r²SCAN+rVV10 gives SrIr3B in Pm-3m a mean atomic volume of 15.3 Å³ per atom.

DFT (PBE) predicts that BaRuSi in #129 has a mean atomic volume of 29.3 Å³ per atom.

r²SCAN+rVV10 gives AlInMgO₄ in #74 a mean atomic volume of 10.8 Å³ per atom.

DFT (r2SCAN) predicts that Hf6Co7Ga16 in Fm-3m has a mean atomic volume of 14.6 Å³ per atom.

r²SCAN+rVV10 predicts that LiPtAl2 in Fm-3m has a mean atomic volume of 13.7 Å³ per atom. In the lab, it shows a volume of 13.44 Å³/atom (diffraction).

DFT (PBE) gives FeY₂ in #140 a mean atomic volume of 24.0 Å³ per atom.

DFT (r2SCAN) predicts that KCdZrF7 in Cmcm has a mean atomic volume of 15.8 Å³ per atom.

DFT (r2SCAN) gives LiMgO₂Rb in #119 a mean atomic volume of 14.3 Å³ per atom.

DFT (r2SCAN) predicts that GaK₃O₈V₂ in #164 has a mean atomic volume of 14.3 Å³ per atom.

r²SCAN+rVV10 gives LaPdSb in P63mc a mean atomic volume of 25.1 Å³ per atom.

DFT (r2SCAN) predicts that potassium tetrafluorocuprate(II) in #64 has a mean atomic volume of 15.4 Å³ per atom. In the lab, K2CuF4 (Cmce) shows a volume of 15.85 Å³/atom (diffraction).

DFT (r2SCAN) predicts that BBeGd in #187 has a mean atomic volume of 14.5 Å³ per atom.

r²SCAN+rVV10 predicts that Hf₂Pd in #139 has a mean atomic volume of 19.0 Å³ per atom. As measured, it has a volume of 19.48 Å³/atom (diffraction).

r²SCAN+D4 predicts that BiO₃Y in #129 has a mean atomic volume of 15.6 Å³ per atom.

r²SCAN+rVV10 predicts that CdH₄P₂ in #122 has a mean atomic volume of 17.5 Å³ per atom.

DFT (r2SCAN) gives Mg2Ga in I4/mmm a mean atomic volume of 20.1 Å³ per atom. In experiments on Mg2Ga (P-62c), the volume is 20.15 Å³/atom (diffraction).

BEEF-vdW predicts that Cl₂O₃Si₂ in #150 has a mean atomic volume of 24.0 Å³ per atom. When Cl2O3Si2 (R-3) is measured, the volume is 20.34 Å³/atom (291 K, diffraction).

r²SCAN+rVV10 predicts that Rb₂Si₁₂Yb₅ in #115 has a mean atomic volume of 21.0 Å³ per atom.

vdW-DF-cx gives niobium triselenide in #11 a mean atomic volume of 20.9 Å³ per atom.

HSE06+D3 gives InS₃Si in #12 a mean atomic volume of 20.7 Å³ per atom.

r²SCAN+rVV10 gives zincblende gallium arsenide in #216 a mean atomic volume of 22.5 Å³ per atom. In experiments on it, the volume is 22.59 Å³/atom (diffraction).

DFT (r2SCAN) predicts that Co2Ni3Al4 in C2/m has a mean atomic volume of 11.7 Å³ per atom.

DFT (PBE) predicts that Ac₃Sn in #221 has a mean atomic volume of 37.7 Å³ per atom.

DFT (r2SCAN) gives B₂BeS₄ in #82 a mean atomic volume of 14.1 Å³ per atom.

r²SCAN+rVV10 gives CdZn4Cl10 in C2/m a mean atomic volume of 23.7 Å³ per atom.

DFT (r2SCAN) predicts that NaInF4 in I41/amd has a mean atomic volume of 11.9 Å³ per atom.

r²SCAN+D4 gives ThTeI2 in C2/m a mean atomic volume of 37.9 Å³ per atom.

DFT (PBEsol) gives Fe₂Si₂Tb in #139 a mean atomic volume of 14.5 Å³ per atom.

r²SCAN+rVV10 predicts that Ag₃CsTe₂ in #12 has a mean atomic volume of 29.4 Å³ per atom.

DFT (r2SCAN) gives Ge₃Ni₆Si₂Sn in #31 a mean atomic volume of 13.4 Å³ per atom.

rev-vdW-DF2 gives LiLuO2 in I41/amd a mean atomic volume of 11.9 Å³ per atom.

DFT (r2SCAN) gives Al4B6O15 in R3 a mean atomic volume of 9.8 Å³ per atom.